Calculated properties

hexagonal AlCu (space group P6/mmm, hexagonal), -2.4% uniaxial strain along [1-100] by DFT-HSE06 → electronic DOS in a window of about ±0.2 eV centered on the Fermi energy 0.250 states/eV per atom, ΔE vs. the undeformed cell 2.832 meV per atom, uniaxial stress σ (positive in tension) -3.382 GPa
tetragonal MnAl (space group P4/mmm, tetragonal), at 15 GPa by rVV10 → spin polarization around the Fermi energy -82.88 %, max. atomic spin moment m<sub>s</sub> 1.748 μB [experiment: MnAl (τ, P4/mmm) at ambient pressure: ordered moment = 1.94 μB (for Mn)]
hexagonal Cu<sub>5</sub>In (space group P-62m, hexagonal) by optB88-vdW → calculated band gap 0.00 eV
monoclinic Sc<sub>2</sub>TeS<sub>2</sub> (space group Cc, monoclinic) by DFT-r2SCAN → average distance between S and its 4 nearest neighbours 2.637 angstrom, average distance between Te and its 4 nearest neighbours 2.856 angstrom
NiAuSn4 (space group P4/mmm) by PET-OMat-S (machine-learned potential) → ω<sub>max</sub>(Γ) of the simulation cell 146.6 1/cm
LaCo2Ga2B (space group P4/mmm), +1.12% shear strain between [100] and [001] by PET-OMat-S (machine-learned potential) → lowest ω<sub>opt</sub>(Γ) (< 0 if imaginary) 110.5 1/cm
hexagonal Sc<sub>3</sub>CuIn<sub>3</sub>Si<sub>2</sub> (space group P-62m, hexagonal) by DFT-HSE06 → calculated band gap 0.00 eV
rhombohedral HgZn<sub>3</sub>STe<sub>3</sub> (space group R3m, rhombohedral) by SevenNet-l3i5 (machine-learned potential) → formation enthalpy -0.40 eV/atom
orthorhombic ZrAuInSn (space group Pmmm, orthorhombic) by DFT-PBEsol → lowest ω<sub>opt</sub>(Γ) (< 0 if imaginary) 61.76 1/cm, electron-phonon mass enhancement parameter λ 0.472, electron mean free path (EMFP) at 300 K 7.305 nm
trigonal Ta<sub>3</sub>VN<sub>2</sub> (space group P3m1, trigonal) by WC (remark: doubtful: it includes the strain energy of another functional's geometry) → formation enthalpy -0.94 eV/atom
monoclinic LaAuSO<sub>2</sub> (space group P2<sub>1</sub>, monoclinic), -1.2% biaxial strain in the (001) plane by DFT-PBEsol → ΔE vs. the undeformed cell 1.587 meV per atom, average in-plane stress (tensile positive) -1.080 GPa
orthorhombic WV<sub>3</sub>C<sub>4</sub> (space group Pmm2, orthorhombic) by DFT-PBEsol → calculated band gap 0.00 eV
SrC<sub>2</sub>-I, -1.5% biaxial strain in the (001) plane by LAK → atomic volume 18.8 Å³/atom [experiment: unstrained SrC2 (I4/mmm): volume = 19.09 Å³/atom (diffraction)]
orthorhombic GeO (space group Imm2, orthorhombic), at 1 GPa by optPBE-vdW (remark: without LO-TO splitting) → highest optical phonon frequency at Γ 573 1/cm
Hf2PtNiGe2 (space group P-4m2) by PBEsol+DMFT → largest paramagnetic-state d-shell local moment at long times 0.000 μB, largest instantaneous d-shell moment m<sub>inst</sub> 1.020 μB
TaMnS4 (space group P2/m) by DFT-HSE06 → calculated band gap 0.00 eV